First-principles data

Formula; Space group; observed; Method; Remark; Enthalpy of formation [eV per atom]
Al1 La1 S2; Pmn21; -; AM05; -; -1.41
SnZrSi2O7; C2; -; GGA-PBEsol; -; -2.70
BaSr3CaTe5; Cm; -; MACE-MPA-0 (machine-learned potential); -; -1.75
Ag5 Au1 Zn4; C2; -; optB88-vdW; doubtful: it includes the strain energy of another functional's geometry; -0.04
Ca1 Sr2; R-3m; -; r²SCAN+SOC; -; 0.03
TaS2H; R3m; -; RPA@r²SCAN; -; -1.03
Ag1 Al2 Ba1 Zn1; Imm2; -; GGA-PBEsol; -; -0.21
Pb1 V5; Cmmm; -; GGA-PBEsol; -; 0.15
ordered Cd0.5Hg0.5S; I-42d; -; vdW-DF3-opt2; -; -0.44
Al3 Zr2; P4/m; Al3 Zr2 (orthorhombic Al3 Zr2 type (oF40), Fdd2): formation enthalpy -298 kJ/mol, or -0.6177 eV/atom (298 K, solution calorimetry in liquid Al); r²SCAN-L; -; -0.51
CsRb2InI6; R3; -; PBEsol+SOC; doubtful: it includes the strain energy of another functional's geometry; -1.24
P1 Pd2 Si1 Sr1; I4mm; -; r²SCAN; -; -0.88